| Crystal | Symmetry | System | Method | Volume per atom [Å³ per atom] | lab value |
|---|---|---|---|---|---|
| ordered K0.5Na0.5ZnP | P4mm | - | DFT (LDA) | 19.6 | - |
| CdMg4SSe4 | Imm2 | - | DFT (r2SCAN) | 26.0 | - |
| ordered ZnSn0.5Si0.5N2 | Pm | - | SG4 | 12.0 | - |
| silver indium tin antimonide Ag2InSnSb2 | R3m | -0.75% uniaxial deformation along [0001] | PET-OMat-S (machine-learned potential) | 26.4 | - |
| ordered Rb0.5Na0.5TlSi | P4mm | - | DFT (r2SCAN) | 30.0 | - |
| AlNbO4 | F-43m | - | r²SCAN+D3(BJ)-ATM | 23.5 | - |
| B20 NiSi | P213 | +2.4% uniaxial strain along [001] | vdW-DF2 | 12.5 | unstrained NiSi (Pnma): volume 12.15 Å³/atom (diffraction) |
| CsAlBiH | P3m1 | - | hybrid DFT (HSE06) | 30.4 | - |